Computed values

Sr2CoWO6 in C2/m / r2SCAN+U / average volume per atom 12 Å^3/atom [observed: Sr2CoWO6 (P21/c): volume 12.39 Å³/atom (diffraction)]
In17Mo3SbO36 in P1, no. 1 / HSE06 / average volume per atom 12 Å^3/atom
Mg2GeSiN4 in I-4 / r2SCAN / average volume per atom 11 Å^3/atom
K2SrP4O12 in I-4 / r2SCAN / average volume per atom 15 Å^3/atom [observed: volume 14.83 Å³/atom (diffraction)]
Co4Pd3 in I4/mmm, no. 139 / revTPSS / average volume per atom 12 Å^3/atom
Mn6GaSnC2 in P4/mmm / r2SCAN / average volume per atom 13 Å^3/atom
Pr4Al3Si in Pmm2, no. 25 / r2SCAN / average volume per atom 28 Å^3/atom
orthorhombic I in Cmce, no. 64 / r2SCAN+rVV10 / average volume per atom 41 Å^3/atom [observed: volume 42.63 Å³/atom (diffraction)]
Os2Zn2B in Cmcm, no. 63 / r2SCAN / average volume per atom 13 Å^3/atom
Na2CdSnS4 in I-4 / r2SCAN / average volume per atom 27 Å^3/atom
TmMn6Ga2Sn4 in P6/mmm, no. 191 / r2SCAN / average volume per atom 18 Å^3/atom
AuTl5Bi2 in C2/c, no. 15 / r2SCAN / average volume per atom 30 Å^3/atom
Ag40AlSb7S32 in Cm, no. 8 / r2SCANh / average volume per atom 21 Å^3/atom
BaZrO3 in R-3, no. 148 / r2SCAN / average volume per atom 16 Å^3/atom [observed: BaZrO3 (Pm-3m): volume 14.73 Å³/atom (diffraction)]
Sc3InO in Pm-3m / r2SCAN+rVV10 / average volume per atom 17 Å^3/atom
ordered Hf0.5Zr0.5C in P4/mmm, no. 123 / PBEsol / average volume per atom 12 Å^3/atom
KSnBr2F in P2_1/m, no. 11 / rev-vdW-DF2 / average volume per atom 27 Å^3/atom
C4H6O2N4 in Cmcm / r2SCAN+rVV10 / average volume per atom 9 Å^3/atom [observed: volume 9.20 Å³/atom (299 K, diffraction)]
Ba3BiCr4(PO4)8 in P1 / r2SCAN+U / average volume per atom 13 Å^3/atom
YSc3Ni4 in P2_1/m, no. 11 / r2SCAN / average volume per atom 17 Å^3/atom
rosiaite-type CaSb2O6 / HSE06 / average volume per atom 13 Å^3/atom [observed: volume 13.27 Å³/atom (294 K, diffraction)]
Ni5Zn2Sb in Cmmm / r2SCAN / average volume per atom 12 Å^3/atom
CaLaMgTaO6 in Pc, no. 7 / r2SCAN+rVV10 / average volume per atom 12 Å^3/atom
rock-salt ScP / r2SCAN+rVV10 / average volume per atom 19 Å^3/atom [observed: volume 18.74 Å³/atom (diffraction)]
Na2AgIn2 in R-3m / r2SCAN / average volume per atom 23 Å^3/atom
rock-salt MgSe in Fm-3m / HSE06 / average volume per atom 20 Å^3/atom
Cu2CdSnTe3S in Cm / r2SCAN+rVV10 / average volume per atom 27 Å^3/atom
Co2RuSi2 in Pmma, no. 51 / r2SCAN / average volume per atom 12 Å^3/atom
CrP4 in C2/c, no. 15 / r2SCAN / average volume per atom 16 Å^3/atom
MnZr27Te26 in P-6m2, no. 187, no spin / r2SCAN / average volume per atom 24 Å^3/atom
Mg8B56O in Pmm2, no. 25, no spin / r2SCAN / average volume per atom 8 Å^3/atom
Ag5SbS4 in Cmc2_1, no. 36 / r2SCANh / average volume per atom 21 Å^3/atom [observed: volume 20.87 Å³/atom (diffraction)]